DFT results

According to PET-OMat-S (machine-learned potential), orthorhombic Lu2FeCoC2 in Pmmm (+2.4% equibiaxial strain in (100)) has an energy difference ΔE with respect to the unstrained lattice of 16.28 meV per atom and an average of the two in-plane principal stresses (tension taken as positive) of 7.249 GPa.
In experiments on unstrained LaCuOSe (P4/nmm), a = 4.067, c = 8.801 Å. According to PBEsol, LaCuOSe in P4/nmm (-0.5% biaxial strain in the (110) plane) has a unit-cell edge length a of 4.015 Å, a c lattice constant of 8.600 Å, a D_calc of 7.126 g cm⁻³, a nearest-neighbor distance averaged over all atoms of 2.417 Å, a min. Se–1NN distance of 2.480 Å and a longest Se–neighbour distance in the first coordination sphere of 2.480 Å.
At the HSE06@PBE level, trigonal ZnHgSSe in P3m1 (at p = 1.5 GPa) shows a calculated smallest direct gap of 1.252 eV.
At the PET-OMat-S (machine-learned potential) level, orthorhombic BiSbO2Te2 in Cmmm (at p = 4.5 GPa) shows an atomic volume of 22.8 A^3/atom.
Experiment gives unstrained Si (4-layer polytype, P63/mmc) a band gap of 1.2 eV (optical transmission). According to GW (G0W0@PBE), hexagonal diamond silicon (ε = +1% along [1-100], all other strain components zero) has a calculated bandgap energy of 0.87 eV.
According to PBE+U, monoclinic CuCrV3O10 in C2/m has an atomic volume of 12.4 A^3/atom.
According to PBE, trigonal Nb6CN2 in P312 has a density of electronic states g(E) within roughly 0.2 eV on either side of the Fermi level of 0.338 states/eV per atom.
According to r2SCAN, orthorhombic Ba4Ni6SO16 in Fmm2 has a largest single-site spin moment (m_max) of 1.810 μB.
According to LDA, tetragonal TaNbRu6 in P4/mmm has an atomic volume of 14.0 A^3/atom.
At the GFN1-xTB (tight binding) level, MoWS4 in P-6m2 (-1% biaxial strain in the (0001) plane) (remark: doubtful: it relaxed to a cell whose proportions differ from the given one's by over 8%) shows an atomic volume of 17.0 A^3/atom.
According to SevenNet-l3i5 (machine-learned potential), MoSnS2Te2 in Imm2 has a Voigt–Reuss–Hill shear modulus of 6.44 GPa, a modulus of elasticity (Hill average) of 17.06 GPa, a ν_VRH of 0.324, a polycrystalline longitudinal sound velocity of 2.189 km/s, a transverse elastic wave velocity in the polycrystal of 1.116 km/s and a Debye temperature from elastic wave velocities of 121.8 K.
At the PET-MAD-S 1.6 (machine-learned potential) level, Ge2SiC2 in R3m shows an atomic volume of 13.2 A^3/atom.
At the GFN1-xTB (tight binding) level, a sheet of ZrTiSe4 (-0.8% biaxial strain in its plane) shows a lowest q = 0 optical phonon frequency ν_opt (minus sign if imaginary) of 45.16 1/cm.
According to PBE, lonsdaleite-type tin (remark: doubtful) has a density of electronic states g(E) within roughly 0.2 eV on either side of the Fermi level of 0.044 states/eV per atom.
In the lab, BN (hexagonal, AA' stacking, P63/mmc) at ambient pressure shows a highest zone-centre phonon of 1367 cm⁻¹ (infrared spectroscopy). At the GFN1-xTB (tight binding) level, hexagonal boron nitride (at p = 1 GPa) (remark: without LO-TO splitting) shows a highest optical phonon frequency at Γ of 1260 1/cm.
At the LDA level, trigonal HfZr3N4 in P-3m1 (P-3m1 ordered phase, 12% dissimilar pairs) shows a density of electronic states g(E) within roughly 0.4 eV on either side of the Fermi level of 0.266 states/eV per atom.
According to PBEsol, GaAlN2 in P3m1 (+1.6% biaxial strain in the (0001) plane) has a unit-cell edge length a of 3.197 Å, a c lattice constant of 10.10 Å, a D_calc of 4.635 g cm⁻³, a nearest-neighbor distance averaged over all atoms of 1.923 Å, a min. Al–1NN distance of 1.901 Å and a longest Al–neighbour distance in the first coordination sphere of 1.929 Å.
According to r2SCAN, orthorhombic Co7Ni in Pmm2 (-1.5% equibiaxial strain in (001)) has a magnetic moment per atom of 1.61 Bohr magnetons per atom.
At the LDA level, monoclinic CdMnSe2 in Cm (uniaxial strain ε = +2.25% along [001]) shows an electron effective mass m* of 0.13 m_0.
According to PBE+U, tetragonal SrGd2Se4 in I-42d has a magnetic moment per atom of 0.00 Bohr magnetons per atom.
At the PBEsol level, monoclinic ZrTi3Si4 in Pm shows a unit-cell edge length a of 5.056 Å, a b-axis length of 3.660 Å, a c lattice constant of 6.596 Å, a D_calc of 4.722 g cm⁻³, a nearest-neighbor distance averaged over all atoms of 2.498 Å and an angle β between the conventional lattice vectors a and c of 90.67 °.
Experimentally, unstrained BaAl2B2O7 (R32) has an optical gap of 6.19 eV. At the HSE06@PBE level, rhombohedral BaAl2B2O7 in R32 (+1.5% equibiaxial strain in (0001)) shows a calculated smallest direct gap of 6.427 eV.
At the PBEsol level, rhombohedral Ga4AlN2Sb3 in R3m shows a density of electronic states g(E) within roughly 0.2 eV on either side of the Fermi level of 0.309 states/eV per atom.
Measurements on unstrained Bi2Te3 (R-3m) find a smallest direct gap of 0.18 eV. According to HSE06@PBE, Bi2Te3 in R-3m (+1.6% biaxial strain in the (0001) plane, other dimensions held) has a calculated smallest direct gap of 0.503 eV.
At the LDA level, hexagonal YSeH in P-6m2 (uniaxial strain ε = -1.2% along [11-20]) (remark: without LO-TO splitting) shows a highest optical phonon frequency at Γ of 1176 1/cm.
According to PW91, hexagonal Ta2NbN3 in P-6m2 has a density of electronic states g(E) within roughly 0.4 eV on either side of the Fermi level of 0.271 states/eV per atom.
At the PBE level, tetragonal Sr2IrNiO6 in I4/m (at p = 12 GPa) shows a relative change in volume ΔV/V0 of -7.045 %.
According to LDA, antifluorite potassium telluride (+2.25% shear deformation between [001] and [110]) has a nearest-neighbor distance averaged over all atoms of 3.402 Å, a min. K–1NN distance of 3.402 Å and a longest K–neighbour distance in the first coordination sphere of 3.439 Å.
At the r2SCAN level, tetragonal MgHgZn2Te4 in P-4m2 (uniaxial strain ε = -0.75% along [100]) shows an atomic volume of 31.4 A^3/atom.
At the MACE-MPA-0 (machine-learned potential) level, LiLu4AlSe8 in F-43m shows a formation energy from the elements of -1.61 eV per atom.
At the PBE level, a sheet of CdCoBr4 (both in-plane lattice constants changed by +2%) shows a largest single-site spin moment (m_max) of 2.494 μB, an energy difference ΔE with respect to the unstrained lattice of 4.521 meV per atom and an average in-plane stress σ2D (+ tensile, − compressive) of 0.781 N/m.
At the LDA level, a sheet of Ge2SSe (uniaxial strain of +2% in the sheet plane, transverse to the shortest primitive vector, no Poisson relaxation) shows an EA of 3.59 eV.